Calculated properties

formula; symmetry; case; method; remark; result; experiment
LuAl3O6; R3, #146; -; MACE-MPA-0 (machine-learned potential); -; "shear modulus (Hill average) 101.2 GPa; Young's modulus (Hill average) 258.2 GPa; elastic constant C11 368.8 GPa; elastic constant C12 161.2 GPa; elastic constant C13 97.53 GPa; elastic constant C33 303.0 GPa"; -
NiSi2; I4/mmm; -; PET-OMat-S (machine-learned potential); -; energy relative to the fluorite structure 356.0 meV/atom; -
S; P3121, #152; -; DFT-PBE; doubtful; lattice constant a 5.172 Å; -
NbW; Cmmm, #65; at 6 GPa; PET-OMat-S (machine-learned potential); -; volume 16.7 Å³/atom; -
Ga2AlP3; Cm, #8; -; DFT-PBEsol; -; theoretical band gap 1.39 eV; -
NdNi2Sn2; P4/nmm, #129; -; DFT-PBE; -; volume 20.1 Å³/atom; NdNi2Sn2 (I4/mmm): volume = 19.69 Å³/atom (diffraction)
ordered Sc0.5Al0.5N; P-6m2, #187; -; DFT (r2SCAN); -; hole mass (harmonic mean over directions) 0.401 m_e; -
K4ZnP2; R-3m, #166; -0.5% biaxial strain in the (0001) plane; DFT-PBEsol; -; volume 33.0 Å³/atom; unstrained K4ZnP2 (R-3m): volume = 34.53 Å³/atom (diffraction)
CoMn3Te4; P-3m1, #164; -; PET-OMat-S (machine-learned potential); "not the ground state; without LO-TO splitting"; top optical phonon 164 cm-1; -
ZrSe3; P21/m, #11; +1.5% uniaxial strain along [100]; optB88-vdW; -; theoretical band gap 0.43 eV; unstrained ZrSe3 (ZrSe3 type, P21/m): optical gap = 1.25 eV
YScBN3; Imm2, #44; -; PBEsol0; -; theoretical band gap 2.50 eV; -
BaAl2ZrO6; P4/mmm, #123; -; DFT-PBEsol; -; hole mass (harmonic mean over directions) 1.871 m_e; -
ordered Ga0.5Al0.5P0.25Sb0.75; Pm, #6; -; MACE-MPA-0+D3(BJ) (machine-learned potential); -; volume 26.5 Å³/atom; -
PbSiBi2; R3m, #160; -; vdW-DF-C09; -; energy of formation 0.36 eV/atom; -
ordered InSb0.5P0.5; P-4m2, #115; -; PET-OMAD-S (machine-learned potential); -; bulk modulus 51 GPa; -
Na3MnCPO7; P21/m; +2% uniaxial strain along [001]; PBE0; -; theoretical band gap 5.15 eV; -
Ti3CN2; C2/m; Immm order; DFT (LDA); doubtful: it includes the strain energy of another functional's geometry; energy relative to the C2/c order 1.056 meV/atom; -
Mg2Mn3O8; Pmn21, #31; -; DFT (r2SCAN); -; net moment 0.69 μB/atom; -
L11 NiCu; R-3m; -; SevenNet-0 (machine-learned potential); -; energy relative to the P4/nmm structure 8.60 meV/atom; -
NaBaTiNbO6; F-43m, #216; -; hybrid DFT (HSE06); -; theoretical smallest direct gap 3.039 eV; -
Nb; -; -; DFT (r2SCAN); -; "density of states within about 0.2 eV of the Fermi level 1.470 states/eV per atom; mean Fermi velocity 5.759 10⁵ m/s; Drude plasma energy (mean over directions) 9.187 eV; resistivity times mean free path, ρλ (mean over directions) 3.993 10⁻¹⁶ Ω m²"; plasma energy = 7.21 eV (from infrared Drude fit, optical), product of resistivity and mean free path = 3.7 10⁻¹⁶ Ω m² (the empirical constant of Goodman and Kuhn)
ordered AlSe0.5S0.5; P-6m2, #187; +0.8% biaxial strain in the (0001) plane; PBE+D3(BJ); -; "energy relative to the unstrained cell 1.070 meV/atom; mean in-plane stress, positive in tension 0.961 GPa"; -
Nb2O5; Pbam; +1% uniaxial strain along [010]; WC; doubtful; hole mass (harmonic mean over directions) 3.810 m_e; -
orthorhombic SiS2; -; -; PBE+D3(BJ); -; "lattice constant a 5.391 Å; lattice constant b 9.544 Å; lattice constant c 5.520 Å; density 2.156 g/cm³; mean distance to the nearest neighbour 2.140 Å"; a = 5.564 Å (structure determination, on the paper's own axes), density = 2 g/cm³